InN (F-43m), +0.8% biaxial strain in the (001) plane; optB88-vdW; calculated band gap: 0.00 eV; vs measured: unstrained InN (zincblende, F-43m): band gap 0.61 eV (direct)
TiVRu2 (P4/mmm); DFT-r2SCAN; calculated band gap: 0.00 eV
SnGeSi2O8 (Cmmm); HSEsol; calculated band gap: 4.57 eV
AtCl3 (Cmc2_1), strained +3.6% in shear between [100] and [001]; SG4; calculated band gap: 1.25 eV
CaPtGaAl2 (I4mm); DFT-PBEsol; calculated band gap: 0.00 eV
Zr4AuGaN2 (P-6m2); DFT-PBEsol; calculated band gap: 0.00 eV
SrMg2H6 (P-31m), (11-20) plane strained biaxially by -1.5%; DFT-HSE06; calculated band gap: 3.99 eV
Ti6HfTa2In3 (Cmmm); mBEEF; calculated band gap: 0.00 eV
ZrTaSeTe3 (P3m1), +1% biaxial strain in (0001), no Poisson relaxation; HISS+SOC; calculated band gap: 0.00 eV
Co2CdGe2 (C2/m); HISS; calculated band gap: 0.00 eV
Ti6O (P-31m), +2% biaxial strain in (11-20), no Poisson relaxation; DFT-r2SCAN; calculated band gap: 0.00 eV
ordered In3Se1.5S0.5 (Pm); HISS; calculated band gap: 0.00 eV
MgAgSe2O6 (C2/m), uniaxial [100] strain of -1.2%; DFT-HSE06; calculated band gap: 0.00 eV
MgPd5Te (P4/mmm); DFT (LDA); calculated band gap: 0.00 eV
LiTaN2 (I-42d); SOGGA11; calculated band gap: 2.03 eV
RbCd2BO3BrCl (R3); rSCAN; calculated band gap: 2.97 eV
IrPdCuAl (F-43m), uniaxial [110] strain of +0.5%; DFT-HSE06; calculated band gap: 0.00 eV
BaSr3SnGe3 (Pmm2); DFT-HSE06; calculated band gap: 0.00 eV
HfZrInGa (P4mm); DFT-HSE06; calculated band gap: 0.00 eV
SrHN (Cmcm); PBEsol+D3(BJ); calculated band gap: 1.17 eV
LaZnPO (R-3m), constrained to the YZnPO lattice; DD-RSH-CAM; calculated band gap: 2.18 eV; vs measured: unstrained LaZnPO (P4/nmm): band gap 1.5 eV (approximate)
HfNbV4 (F-43m); r²SCAN+D3(BJ)-ATM; calculated band gap: 0.00 eV
Zn2Ga3AlO8 (R-3m), +1.5% biaxial strain in the (0001) plane; WC; calculated band gap: 2.78 eV
Rb2KCu3Cl6 (C2/m); HISS; calculated band gap: 5.46 eV
Ti2CuAl2 (I4mm); AM05; calculated band gap: 0.00 eV
K2BaSnI6 (R3), uniaxial [11-20] strain of +0.8%; r²SCAN+D3(BJ)+SOC; calculated band gap: 2.96 eV
orthorhombic silver aluminium oxide; TASK; calculated band gap: 2.01 eV; vs measured: band gap 2.83 eV
In2Al2PAs3 (Cm); DFT-r2SCAN; calculated band gap: 1.37 eV
Hf2ZrSe4S2 (Cm); DSH; calculated band gap: 1.41 eV
Zr4S2Se5Te (P3m1), on the lattice of Sn4S2Se5Te; HISS+SOC; calculated band gap: 0.00 eV
Cs2KRbAg2P2 (Pm); AM05; calculated band gap: 1.09 eV
La2CuSbS5 (Ima2); HISS; calculated band gap: 2.96 eV; vs measured: band gap 2.06 eV